{"compound": "Ca3PI3", "space_group": "Pmm2, no. 25", "method": "TASK", "hole mass (harmonic mean over directions) [m_e]": 1.574}
{"compound": "Cd3Zr", "space_group": "P4/mmm, no. 123", "method": "PBEsol", "resistivity from phonons at 300 K (in the basal plane) [μΩ cm]": 9.906, "resistivity from phonons at 300 K (along c) [μΩ cm]": 18.30, "electron-phonon coupling constant λ": 0.271, "electrons' mean free path at 300 K [nm]": 11.93}
{"compound": "Cs2LaBiS4", "space_group": "P2/m, no. 10", "method": "r²SCAN", "hole mass (harmonic mean over directions) [m_e]": 0.628}
{"compound": "In2AlNSb2", "space_group": "P3m1, no. 156", "system": "6 GPa", "method": "PET-OMat-S (machine-learned potential)", "volume [Å³/atom]": 24.1}
{"compound": "NbRhSi", "space_group": "F-43m, no. 216", "method": "LDA", "hole mass (harmonic mean over directions) [m_e]": 0.376, "shear modulus (Hill average) [GPa]": 84.21, "Young's modulus (Hill average) [GPa]": 223.1, "elastic constant C11 [GPa]": 295.3, "elastic constant C12 [GPa]": 170.4}
{"compound": "Rb2NaIrCl6", "space_group": "I4/m, no. 87", "method": "r²SCAN", "energy of formation [eV/atom]": -1.63}
{"compound": "Mn3Si", "space_group": "Fm-3m", "method": "PBEsol", "remark": "doubtful", "net moment [μB/atom]": 0.27}
{"compound": "PdTe2", "space_group": "P-3m1, no. 164", "method": "sX-LDA", "volume [Å³/atom]": 23.1, "experiment": "volume 23.90 Å³/atom (113 K, diffraction)"}
{"compound": "InHgBi2As2", "space_group": "Pm, no. 6", "method": "HSE06", "energy of formation [eV/atom]": 0.06}
{"compound": "Sc2Ag3", "space_group": "I4/mmm", "system": "at 2.5 GPa", "method": "PBEsol", "calculated band gap [eV]": 0.00}
{"compound": "ScNiSn", "space_group": "F-43m, no. 216", "method": "LDA", "energy of formation [eV/atom]": -0.69}
{"compound": "RbTaF3", "space_group": "Pm-3m, no. 221", "system": "(001) biaxial strain, ε = -2.25%", "method": "PBEsol", "remark": "doubtful", "energy relative to the unstrained cell [meV/atom]": 6.228}